Calculated properties

rhombohedral SnCdZn₃SiO₈ (space group No. 160) was studied in DFT-PBEsol, where its heat of formation equals -1.63 eV per atom.
rhombohedral Ge₃Si (space group No. 160) (+1.2% biaxial strain in the (11-20) plane) was studied in DFT-PBEsol, where its mean atomic volume equals 22.6 Å³ per atom.
fluorite titanium dioxide (space group No. 225) was studied in vdW-DF-cx, where its mean atomic volume equals 9.2 Å³ per atom. When TiO2 (P42/mnm) is measured, the volume is 10.41 Å³/atom (diffraction).
Within LDA (VWN)+SOC, diamond cubic tin (+0.8% uniaxial strain along [001]) is found to have a N(E) within ~0.2 eV of E_F of 0.106 states/eV per atom.
Within DFT-PBE, trigonal Mg₂PbSSe₂ (space group No. 164) is found to have a mean atomic volume of 22.8 Å³ per atom.
Within DFT-PBEsol, trigonal Mn₂CdTe₃ (space group No. 156) (+2% uniaxial strain along [0001]) is found to have a net spin moment of 0.00 μ_B/atom.
tetragonal strontium oxide (space group No. 129) was studied in r²SCAN+rVV10, where its conduction-band effective mass equals 0.41 m0. Experiment gives SrO (Fm-3m) an electron mass of 0.77 m_e (polaron, Hall mobility).
Within DFT (LDA), Co4Ni3Cu (space group Pmmm) is found to have a longest Cu–X distance (X = first-shell neighbor) of 2.456 Å.